DFT results

L12-ordered NiPt3; BLYP; theoretical bandgap energy: 0.00 eV
ZnGeN2 (R3m, rhombohedral); WC; theoretical bandgap energy: 0.00 eV [experiment: ZnGeN2 (Pna21): band gap = 3.2 eV (powder, diffuse reflectance at room temperature)]
CuRb2SbCl6 (P-3m1, trigonal); HSE06+D3(BJ); theoretical bandgap energy: 3.48 eV
KLiTa2O6 (R32); HSE06@PBE; theoretical bandgap energy: 4.38 eV
TiPbO3 (Amm2, orthorhombic), +2% biaxial strain in the (001) plane; PBE0; theoretical bandgap energy: 4.23 eV
AlInCu2S4 (P-3m1, trigonal); HSE; theoretical bandgap energy: 2.24 eV
Ge3Sn2C3 (P3m1, trigonal), +3.6% uniaxial strain along [0001], other dimensions held; rev-vdW-DF2; theoretical bandgap energy: 0.00 eV
Pd3Gd (Pm-3m, cubic); r²SCAN; theoretical bandgap energy: 0.00 eV
Ge4SnSiN8 (R3m, rhombohedral), +1% biaxial strain in the (0001) plane, other dimensions held; revPBE; theoretical bandgap energy: 1.13 eV
portlandite CaH2O2, +1.5% biaxial strain in the (0001) plane; GW (G0W0@LDA); theoretical bandgap energy: 6.84 eV
half-Heusler ZrNiSn (F-43m), +2% biaxial strain in the (001) plane; TASK; theoretical bandgap energy: 0.58 eV [experiment: unstrained ZrNiSn (half-Heusler, F-43m): band gap = 0.66 eV (single crystal, ARPES)]
wurtzite GaN (P63mc); HSE06@PBE; theoretical bandgap energy: 3.21 eV [experiment: band gap = 3.44 eV (hexagonal, 298 K)]
TaTlS3 (Pnma, orthorhombic), +2.25% uniaxial strain along [100]; GLLB-SC; theoretical bandgap energy: 1.21 eV [experiment: unstrained TaTlS3 (Pnma): optical gap = 0.78 eV (at an unstated temperature)]
ScSbO4 (Cmmm, orthorhombic); mBJ; theoretical bandgap energy: 2.97 eV
InScY2N4 (R3m, rhombohedral), -4.5% biaxial strain in the (0001) plane; LDA; theoretical bandgap energy: 0.31 eV
wurtzite AlSb (P63mc); r²SCAN; theoretical bandgap energy: 1.33 eV [experiment: AlSb (cubic, F-43m): band gap = 1.62 eV (298 K)]
Zn2CdMgO4 (P3m1, trigonal), +2.25% uniaxial strain along [11-20]; TPSS; theoretical bandgap energy: 0.46 eV
Cu2Na2SeTe (P4mm, tetragonal); SCAN; theoretical bandgap energy: 0.76 eV
delafossite CuYO2 (R-3m, rhombohedral); GW (G0W0@PBE); theoretical bandgap energy: 3.73 eV [experiment: CuYO2 (phase not stated): optical gap = 3.5 eV]
Hf8N5 (P-4m2, tetragonal), +2.4% uniaxial strain along [001]; rSCAN; theoretical bandgap energy: 0.00 eV
GaTlY2O6 (R3, rhombohedral); PBE0; theoretical bandgap energy: 3.65 eV
Co6MoW (P-6m2, hexagonal); r²SCAN; theoretical bandgap energy: 0.00 eV
HfTiO4 (C2), +2% biaxial strain in the (001) plane, other dimensions held; GGA-PBEsol; theoretical bandgap energy: 2.74 eV [experiment: HfTiO4 (orthorhombic, Pbcn): optical gap = 3.42 eV (film, annealed, indirect allowed transition, XPS Hf:Ti 0.38:0.62, optical absorption)]
BaB2S4 (Cc, monoclinic), -1.2% biaxial strain in the (100) plane; GGA-PBEsol; theoretical bandgap energy: 2.46 eV